GFN1-xTB (tight binding) gives WTiSe4 (space group P-6m2, hexagonal) (remark: doubtful: it relaxed to a cell whose proportions differ from the given one's by over 8%; without LO-TO splitting) a maximum zone-center phonon frequency (no LO-TO splitting) of 294 cm-1.
PBE predicts that Ta2Nb4C3 (space group P-3m1, trigonal) (remark: doubtful) has a DOS within ~0.2 eV of EF of 0.330 states/eV per atom.
PBEsol gives Pb2TiSnO6 (space group P4/mmm) a computed Eg^dir of 2.285 eV.
r2SCAN predicts that WC-type MoN (-2% uniaxial deformation along [1-100]) has a DOS within ~0.2 eV of EF of 0.532 states/eV per atom, an average band velocity magnitude at EF of 6.491 10⁵ m/s, a ΔE vs. the undeformed cell of 7.085 meV atom⁻¹ and a σ (uniaxial, tension positive) of -11.16 GPa.
PBE gives BaSr2Sn3O9 (space group P4/mmm, tetragonal) ((001) in-plane biaxial strain of -1.5%) an electron effective mass m* of 0.19 m0.
PBEsol predicts that ordered Si0.5Ge0.5O2 (space group Pmn2_1, orthorhombic) has a computed band-gap energy of 2.89 eV.
PBEsol predicts that 4H-Ge (space group P6_3/mmc, hexagonal) has a shear modulus (VRH average) of 44.50 GPa, a polycrystalline Young's modulus (Hill) of 108.3 GPa, a C11 of 127.9 GPa, a C12 of 35.01 GPa, a C13 of 27.39 GPa and a C33 of 138.9 GPa. When Ge (Fd-3m) is measured, the shear modulus is 55 GPa (polycrystal, 298 K) and the Young's modulus is 133 GPa (polycrystal, 298 K).
PBEsol predicts that ordered CoGa0.5Al0.5 (space group P4/mmm, tetragonal) (+3% uniaxial deformation along [110]) has a computed band-gap energy of 0.00 eV.
MACE-MPA-0 (machine-learned potential) gives Ag2CuSn (space group Pm, monoclinic) an enthalpy of formation of 0.04 eV per atom.
LAK gives ZrW2TiSi4 (space group Pmm2, orthorhombic) a DOS within ~0.2 eV of EF of 0.383 states/eV per atom.
PBE predicts that SrCaZr2O6 (space group P4/mmm) has a minimum optical phonon frequency ω_min at the Γ point (imaginary modes negative) of -147.3 cm-1.
rev-vdW-DF2 predicts that SnCd3Se2Te2 (space group P4mm, tetragonal) ((001) in-plane biaxial strain of +1%) has a DOS within ~0.2 eV of EF of 0.246 states/eV per atom, a ΔE vs. the undeformed cell of 1.564 meV atom⁻¹ and a ⟨σ∥⟩ (tension positive) of 1.096 GPa.
PBE+D3(BJ) gives Nb2SSe2Te (space group P3m1) a DOS within ~0.2 eV of EF of 1.015 states/eV per atom.
MACE-MPA-0 (machine-learned potential) gives Mg5ZnO6 (space group Amm2, orthorhombic) an enthalpy of formation of -2.58 eV per atom.
PET-MAD-S 1.6 (machine-learned potential) gives Hf3Si3N8 (space group P-6, hexagonal) an average volume per atom of 13.4 A^3/atom.
PBEsol gives Zr4SiC (space group Imma, orthorhombic) ((001) in-plane biaxial strain of -0.8%) an average volume per atom of 19.4 A^3/atom.
PBEsol predicts that ordered Hf0.2Zr0.8N (space group I4/m, tetragonal) has a DOS within ~0.2 eV of EF of 0.317 states/eV per atom.
MS2 predicts that a sheet of PtSSe (+1% biaxial strain in its plane) has a computed Eg^dir of 1.862 eV.
PBEsol gives RuPt (space group R-3m, rhombohedral) ((0001) in-plane biaxial strain of -0.5%) (remark: without LO-TO splitting) a maximum zone-center phonon frequency (no LO-TO splitting) of 218 cm-1.
rev-vdW-DF2 gives WMoSe2Te2 (space group P-6m2, hexagonal) (+1% uniaxial deformation along [11-20]) a length of lattice vector c of 13.59 Å, a theoretical density of 8.334 g/cm³, an average nearest-neighbor distance of 2.638 Å, a shortest Te nearest-neighbour distance of 2.709 Å, a maximum first-shell bond length around tellurium of 2.715 Å and a mean transverse strain ε_trans of -0.208 %.
r2SCAN predicts that FeSi-type RuGe (at p = 4 GPa) has a lattice constant a of 4.824 Å, a theoretical density of 10.28 g/cm³, an average nearest-neighbor distance of 2.443 Å, a shortest Ru nearest-neighbour distance of 2.443 Å, a maximum first-shell bond length around ruthenium of 2.468 Å and a ΔV/V0 of -2.007 %. In the lab, RuGe (cubic, P213) at ambient pressure shows a = 4.85 Å.
PBE+D3(BJ) predicts that Bi2Zn (space group I4/mmm) has a theoretical density of 10.46 g/cm³, an average nearest-neighbor distance of 3.036 Å, a lattice constant a of 3.539 Å, a length of lattice vector c of 12.25 Å and an average of the 8 shortest interatomic distances from the Zn site of 3.036 Å.
HSE06@PBE predicts that ordered Ga0.5Al1.5O3 (space group Cm, monoclinic) has a computed Eg^dir of 5.956 eV. In experiments on Ga0.5Al1.5O3 (alloy, R-3c), the band gap is 7.88 eV (film, XPS energy-loss onset).
r2SCAN predicts that cubic KSnI3 (at p = 4 GPa) (remark: doubtful: the k-mesh, or the interpolation on it, may be too coarse) has a minimum optical phonon frequency ω_min at the Γ point (imaginary modes negative) of -27.16 cm-1.
r2SCAN gives Sr2FeAlO5 (space group Ima2, orthorhombic) a largest on-site spin moment of 4.010 Bohr magnetons.
AM05 gives ordered W0.875Mo0.125 (space group C2/m, monoclinic) ((001) in-plane biaxial strain of +1.2%) a DOS within ~0.2 eV of EF of 0.487 states/eV per atom.
rigid-ion Morse (force field) predicts that cubic SrTiO3 (space group Pm-3m) (-0.8% uniaxial strain along [111]) has an average volume per atom of 12.0 A^3/atom. As measured, unstrained SrTiO3 (Pm-3m) has a volume of 11.91 Å³/atom (diffraction).
PBEsol gives InGaZnO4 (space group R3m, rhombohedral) (-3% axial strain along [11-20] at fixed cross-section) (remark: doubtful) a hole effective mass (harmonic mean over directions) of 1.033 m0.
LDA predicts that AlBN2 (space group R3, rhombohedral) has an electron effective mass m* of 0.47 m0.
PBEsol predicts that lonsdaleite (C) has a theoretical density of 3.546 g/cm³, an average nearest-neighbor distance of 1.534 Å, a lattice constant a of 2.499 Å, a length of lattice vector c of 4.161 Å and an average of the 4 shortest interatomic distances from the C site of 1.540 Å. Measurements on it find a = 2.518, c = 4.178 Å (polycrystal, XRD). Measurements on C (phase not stated) find a density of 2.25 g/cm³.
r2SCAN predicts that cubic TiS2 has a computed band-gap energy of 0.00 eV. Measurements on TiS2 (C6 (CdI2 type), P-3m1) find an optical gap of 0.7 eV (298 K, near-stoichiometric, slightly Ti-rich).
PBEsol predicts that Cu6SbAsSe8 (space group Amm2, orthorhombic) has an average volume per atom of 21.6 A^3/atom.